DFT results

| formula | space group | case | theory | remark | result | expt. |
|---|---|---|---|---|---|---|
| orthorhombic Mg3ZnO4 | Pmmm | (001)-plane biaxial strain: +2.4% | PET-OMAD-S (machine-learned potential) | - | mean atomic volume 9.8 Å³ per atom | - |
| Cr4Ru | I4/m | -1% biaxial strain in the (001) plane | revTPSS | - | average DOS within approximately ±0.2 eV of the Fermi level 1.132 states/eV per atom | - |
| tetragonal CaCu2SiS4 | I-42m | - | PET-OMAD-S (machine-learned potential) | without LO-TO splitting | maximum zone-center phonon frequency (no LO-TO splitting) 510 cm^-1 | - |
| LuCo4Ga | F-43m | - | SevenNet-0 (machine-learned potential) | - | mean atomic volume 13.5 Å³ per atom | - |
| monoclinic InNbS4 | P2/c | - | r²SCAN | - | mean atomic volume 21.7 Å³ per atom | - |
| Tl2LiAgThO4 | Cm | - | r²SCAN+D4 | - | enthalpy of formation -1.89 eV atom⁻¹ | - |
| orthorhombic In3Ga2P4As | Imm2 | (001) plane strained biaxially by -1.5%, remaining dimensions unchanged | PBEsol | - | E_strained − E_unstrained 5.373 meV/atom; mean in-plane stress (negative in compression) -2.503 GPa | - |
| monoclinic copper(III) fluoride | C2/m | (001)-plane biaxial strain: -2.4% | rVV10 | - | net magnetization 0.50 μB/atom | - |
| V5Mo2 | I4/mmm | at 2.5 GPa | HSE03 | - | mean atomic volume 13.5 Å³ per atom | - |
| tetragonal HfThCl8 | I-4m2 | - | DD-RSH-CAM | - | calculated energy gap 5.79 eV | - |
| W3TiSe4Te4 | Pmm2 | - | HSE06 | - | calculated energy gap 0.00 eV | - |
| trigonal Ba3HfZrTiO9 | P3m1 | - | HSE06 | without LO-TO splitting | maximum zone-center phonon frequency (no LO-TO splitting) 799 cm^-1 | - |
| trigonal TiWSeTe3 | P3m1 | - | r²SCAN | doubtful: it includes the strain energy of another functional's geometry | enthalpy of formation -0.47 eV atom⁻¹ | - |
| MnAl5 | P-62m | +1.5% biaxial strain in the (0001) plane | vdW-DF3-opt1 | - | mean atomic volume 14.5 Å³ per atom | - |
| B1 lead selenide | - | pressurized to 2 GPa | rVV10 | - | mean atomic volume 29.4 Å³ per atom | PbSe (Fm-3m) at ambient pressure: volume 28.71 Å³/atom (diffraction) |
| orthorhombic Si7C | Amm2 | - | MS0 | - | average DOS within approximately ±0.2 eV of the Fermi level 0.043 states/eV per atom | - |
| orthorhombic calcium orthostannate | Pbam | (001)-plane biaxial strain: -3% | rigid-ion Morse (force field) | without LO-TO splitting | maximum zone-center phonon frequency (no LO-TO splitting) 761 cm^-1 | - |
| Hf3S2SeTe3 | R3 | -2% biaxial strain in the (0001) plane | optB88-vdW | - | average DOS within approximately ±0.2 eV of the Fermi level 0.229 states/eV per atom | - |
| hexagonal Sc3Ru3Ge2Si | P-62m | - | PBEsol | - | lowest q = 0 optical phonon frequency ν_opt (minus sign if imaginary) 133.0 cm^-1; phonon-limited basal-plane resistivity at 300 K 746.9 micro-ohm cm; 300 K lattice-scattering resistivity along c 25.85 micro-ohm cm; e-ph coupling constant 0.339; electron mean free path (EMFP) at 300 K 3.810 nm | - |
| rhombohedral MgCdO2 | R-3m | (0001) plane strained biaxially by +2%, remaining dimensions unchanged | r²SCAN | - | E_strained − E_unstrained 9.056 meV/atom; mean in-plane stress (negative in compression) 6.530 GPa | - |
| Zn3HgS2Se2 | R3m | - | SevenNet-0 (machine-learned potential) | - | bulk modulus 56 GPa | - |
| rhombohedral In2Al3As3P2 | R3m | - | LDA | - | hole eff. mass (directional harmonic avg.) 0.190 m0 | - |
| cubic ZrAuGa | F-43m | - | PBEsol | doubtful | one-third of the trace of the high-frequency dielectric tensor 22.68; static refractive index n(0) averaged over directions 4.763 | - |
| tetragonal TaNb2Ga | P4/mmm | - | PBEsol | - | average DOS within approximately ±0.2 eV of the Fermi level 0.529 states/eV per atom; mean Fermi speed 3.683 10⁵ m/s; G_VRH 84.32 GPa; E_VRH 219.8 GPa; elastic constant C11 282.5 GPa; elastic constant C12 151.2 GPa | - |